First-principles data

crystal	symmetry	system	method	remark	result	experiment
Sc3InN4	R-3m	+1.6% biaxial strain in the (0001) plane	DFT (PBE)	-	unit cell dimension a 3.291 Å; length of lattice vector c 31.21 Å; D_calc 5.201 g/cm³; average nearest-neighbor distance ⟨dNN⟩ 2.289 Å; shortest N nearest-neighbour distance 2.268 Å; longest N bond length in the first coordination shell 2.349 Å	-
Pb2HfZrO6	P4/mmm, #123	P = 3 GPa	DFT (PBEsol)	-	unit cell dimension a 4.102 Å; length of lattice vector c 8.207 Å; D_calc 9.381 g/cm³; average nearest-neighbor distance ⟨dNN⟩ 2.216 Å; shortest Pb nearest-neighbour distance 2.894 Å; longest Pb bond length in the first coordination shell 2.908 Å	-
B2 ruthenium monoaluminide	Pm-3m, #221	-	DFT (PBE)	-	unit cell dimension a 3.003 Å; D_calc 7.852 g/cm³; average nearest-neighbor distance ⟨dNN⟩ 2.601 Å	a = 2.992 Å (quoted from Fleischer et al.), density 7.95 g/cm³ (B2)
HfZrNi2Si4	Pm	+0.75% biaxial strain in the (001) plane	DFT (PBEsol)	-	unit cell dimension a 5.187 Å; lattice parameter b 3.872 Å; length of lattice vector c 5.578 Å; D_calc 7.402 g/cm³; average nearest-neighbor distance ⟨dNN⟩ 2.447 Å; shortest Si nearest-neighbour distance 2.346 Å	-
GaPbTe	R-3m, #166	(0001) in-plane biaxial strain of -0.5%	rev-vdW-DF2	-	unit cell dimension a 3.942 Å; length of lattice vector c 42.81 Å; D_calc 6.996 g/cm³; average nearest-neighbor distance ⟨dNN⟩ 2.735 Å; shortest Ga nearest-neighbour distance 2.665 Å; longest Ga bond length in the first coordination shell 2.873 Å	-
HfSn3S8	R-3m, #166	uniaxial strain ∥ [1-100]: -1.5%	DFT (PBE)	-	unit cell dimension a 7.390 Å; length of lattice vector c 18.15 Å; D_calc 4.547 g/cm³; average nearest-neighbor distance ⟨dNN⟩ 2.579 Å; shortest Hf nearest-neighbour distance 2.571 Å; longest Hf bond length in the first coordination shell 2.579 Å	-
EuCu10P4	C2/m	-	PBE+U	-	unit cell dimension a 23.21 Å; lattice parameter b 3.843 Å; length of lattice vector c 9.569 Å; β (conventional cell) 94.00 degrees	-
MgCoO2	P3m1, #156	-	DFT (PBEsol)	not the ground state; doubtful	unit cell dimension a 3.222 Å; length of lattice vector c 10.23 Å	-
As	Cmce	-1.5% uniaxial strain along [001]	PBE+D3(BJ)	-	unit cell dimension a 3.771 Å; lattice parameter b 10.82 Å; length of lattice vector c 4.215 Å; D_calc 5.787 g/cm³; average nearest-neighbor distance ⟨dNN⟩ 2.487 Å; shortest As nearest-neighbour distance 2.487 Å	As (orthorhombic black-phosphorus type, Cmce): a = 3.64, b = 11.09, c = 4.46 Å (X-ray diffraction, on the paper's own axes); unstrained As (arsenolamprite, Cmce): density 5.577 g/cm³ (X-ray density)
Li2FeCoP2	P-4m2, #115	-	DFT (PBE)	-	unit cell dimension a 3.673 Å; length of lattice vector c 5.836 Å; D_calc 4.019 g/cm³; average nearest-neighbor distance ⟨dNN⟩ 2.340 Å; shortest Li nearest-neighbour distance 2.596 Å; longest Li bond length in the first coordination shell 2.721 Å	-
Co3Sn3Si	Cm, #8	(001) in-plane biaxial strain of -1%	r2SCAN meta-GGA	-	unit cell dimension a 12.06 Å; lattice parameter b 3.760 Å; length of lattice vector c 5.468 Å; D_calc 8.060 g/cm³; average nearest-neighbor distance ⟨dNN⟩ 2.387 Å; shortest Co nearest-neighbour distance 2.263 Å	-
Al3P2As	P3m1, #156	uniaxial strain ∥ [0001]: -3.6%	DFT (PBE)	-	unit cell dimension a 3.976 Å; length of lattice vector c 9.319 Å; D_calc 2.835 g/cm³; average nearest-neighbor distance ⟨dNN⟩ 2.368 Å; shortest P nearest-neighbour distance 2.345 Å; longest P bond length in the first coordination shell 2.399 Å	-
In2HfZrSi2	P-3m1, #164	-	DFT (PBE)	-	unit cell dimension a 4.817 Å; length of lattice vector c 5.820 Å; D_calc 7.889 g/cm³; average nearest-neighbor distance ⟨dNN⟩ 2.824 Å	-
HgZn2Sn	F-43m, #216	-	DFT (PBEsol)	-	unit cell dimension a 6.871 Å; D_calc 9.216 g/cm³; average nearest-neighbor distance ⟨dNN⟩ 2.975 Å; shortest Zn nearest-neighbour distance 2.975 Å; longest Zn bond length in the first coordination shell 2.975 Å	-
LaIrGe3	I4mm, #107	P = 4 GPa	DFT (PBE)	-	unit cell dimension a 4.421 Å; length of lattice vector c 10.05 Å; D_calc 9.282 g/cm³; average nearest-neighbor distance ⟨dNN⟩ 2.587 Å; shortest Ir nearest-neighbour distance 2.399 Å; longest Ir bond length in the first coordination shell 2.454 Å	LaIrGe3 (I4mm) at ambient pressure: a = 4.434 Å (single crystal, 300 K, single-crystal X-ray diffraction)
TbY3Co4Si4	P4mm, #99	-	DFT (PBE)	-	unit cell dimension a 3.993 Å; length of lattice vector c 13.20 Å	-
DyPt6Ni2As2	C2/m, #12	-	DFT (PBE)	-	unit cell dimension a 11.90 Å; lattice parameter b 4.188 Å; length of lattice vector c 8.814 Å; β (conventional cell) 125.4 degrees	-
WMo2ReS8	P3m1, #156	-	PBE+D3(BJ)	-	unit cell dimension a 3.148 Å; length of lattice vector c 24.02 Å; D_calc 6.591 g/cm³; average nearest-neighbor distance ⟨dNN⟩ 2.400 Å; shortest Re nearest-neighbour distance 2.392 Å; longest Re bond length in the first coordination shell 2.396 Å	-
cubic CsPbF3	Pm-3m	+0.5% uniaxial strain along [111]	DFT-LDA	-	unit cell dimension a 4.719 Å; D_calc 6.276 g/cm³; average nearest-neighbor distance ⟨dNN⟩ 2.553 Å; shortest F nearest-neighbour distance 2.359 Å; longest F bond length in the first coordination shell 2.359 Å; mean strain normal to the load axis -0.209 %	unstrained CsPbF3 (Pm-3m): a = 4.8 Å, density 6 g/cm³
GaI3O9	P63	-	DFT (PBE)	-	unit cell dimension a 9.216 Å; length of lattice vector c 5.469 Å; D_calc 4.908 g/cm³; average nearest-neighbor distance ⟨dNN⟩ 1.850 Å; shortest Ga nearest-neighbour distance 2.006 Å; longest Ga bond length in the first coordination shell 2.016 Å	a = 9.092, c = 5.286 Å (290 K, X-ray structure refinement)
HSnPO3	-	ultrathin sheet	r2SCAN meta-GGA	-	unit cell dimension a 4.610 Å; lattice parameter b 6.243 Å; z_max − z_min of the atomic positions 4.675 Å; shortest Sn nearest-neighbour distance 2.115 Å; longest Sn bond length in the first coordination shell 2.170 Å	-
W4Ni2B	Fd-3m, #227	-	DFT (PBE)	-	unit cell dimension a 11.40 Å	-
Ba2PbSnO6	C2/m, #12	-	DFT (PBE)	-	unit cell dimension a 10.46 Å; lattice parameter b 6.030 Å; length of lattice vector c 6.089 Å; D_calc 7.399 g/cm³; average nearest-neighbor distance ⟨dNN⟩ 2.239 Å; β (conventional cell) 125.5 degrees	-
NbMoS2Se2	P3m1	-2.4% biaxial strain in the (0001) plane	PBE+D3(BJ)	-	unit cell dimension a 3.208 Å; length of lattice vector c 12.42 Å; D_calc 6.167 g/cm³; average nearest-neighbor distance ⟨dNN⟩ 2.460 Å; shortest Se nearest-neighbour distance 2.525 Å; longest Se bond length in the first coordination shell 2.572 Å	-